Calculated properties

Pt3BaB2 [P6/mmm]; r²SCAN; cell volume per atom 15.1 Å³ per atom
Mg2CdHgSe4 [Pm]; HSE06 (remark: without LO-TO splitting); ω_max(Γ) 296 cm⁻¹
TiNbGe2 [P2/m]; PBEsol; ν_VRH 0.309; aggregate compressional wave velocity V_P 5.571 km s⁻¹; polycrystalline transverse sound velocity 2.929 km s⁻¹; Debye temperature from elastic wave velocities 386.9 K
LiHfRhSi [F-43m]; LDA; calculated min. direct gap 2.167 eV
Ba4PoTe3 [Pm-3m]; HSE06; calculated min. direct gap 2.249 eV
BeHg3Te2S2 [Cmm2]; r²SCAN; enthalpy of formation -0.31 eV per atom
Ru5Ta [P-62m]; r²SCAN; electron-phonon resistivity at 300 K 32.8 micro-ohm cm
Y2ScAg [P4mm]; PBEsol; Debye temperature from elastic wave velocities 234.1 K
Ga2IrSc [Cmcm]; r²SCAN; minimum optical phonon frequency ω_min at the Γ point (imaginary modes negative) 69.16 cm⁻¹
Sc2SbTe [P-6m2]; optPBE-vdW; average DOS within approximately ±0.2 eV of the Fermi level 0.515 states/eV per atom; mean magnitude of the group velocity on the Fermi surface 4.023 10⁵ m/s
InNiPdMg [F-43m]; SevenNet-l3i5 (machine-learned potential); cell volume per atom 16.1 Å³ per atom
AlCa [Cmcm]; PBEsol; calculated density 2.136 g/cc; avg. NN distance r_NN 2.956 Å; unit cell dimension a 3.796 Å; unit-cell parameter b 12.01 Å; c lattice constant 4.574 Å; mean bond length between the Ca site and its 7 nearest neighbours 3.218 Å
ZrLi2Na2O4 [C2/m]; r²SCAN; CBM effective mass 0.66 mₑ
PbIn2GeTe2 [Cm], (001) plane strained biaxially by +2%; LDA; cell volume per atom 34.2 Å³ per atom
LiLa2AuO2S2 [P-4m2]; PBEsol; low-frequency dielectric constant 23.8
monoclinic AlNbO4 [C2/m]; PBEsol; Hill shear modulus 78.29 GPa; Young's modulus (Voigt–Reuss–Hill average) 206.1 GPa; ν_VRH 0.316; aggregate compressional wave velocity V_P 8.196 km s⁻¹; polycrystalline transverse sound velocity 4.251 km s⁻¹
NaCaLuH6 [P-6], at 2.5 GPa; PBEsol (remark: without LO-TO splitting); ω_max(Γ) 1261 cm⁻¹
Ca2BaPAs [P4mm]; PET-MAD-S 1.6 (machine-learned potential); minimum optical phonon frequency ω_min at the Γ point (imaginary modes negative) 38.83 cm⁻¹
K3Zn2F7 [I4/mmm], +1.6% biaxial strain in the (100) plane; r²SCAN; c lattice constant 21.43 Å; calculated density 3.581 g/cc; avg. NN distance r_NN 2.205 Å; min. Zn–1NN distance 2.004 Å; first-shell Zn bond distance (max.) 2.057 Å; out-of-plane strain normal to (100) -1.021 %; vs expt.: unstrained K3Zn2F7 (I4/mmm): a = 4.063, c = 21.22 Å (diffraction)
GaZn3ScSe6 [R3m]; PET-OMAD-S+D3(BJ) (machine-learned potential) (remark: without LO-TO splitting); ω_max(Γ) 299 cm⁻¹
grossite (Al4CaO7); SCAN+rVV10; calculated band gap 4.63 eV
CuSr2 [Pnnm], at the lattice parameters of Sr2Au; MS-PBEl; average DOS within approximately ±0.2 eV of the Fermi level 0.682 states/eV per atom
CrInO2 [R-3m], (11-20)-plane biaxial strain: +1.5%, cell clamped out of plane; PBEsol; magnetic moment 0.71 μB/atom
NaMgP [P4/nmm]; r²SCAN; cell volume per atom 21.1 Å³ per atom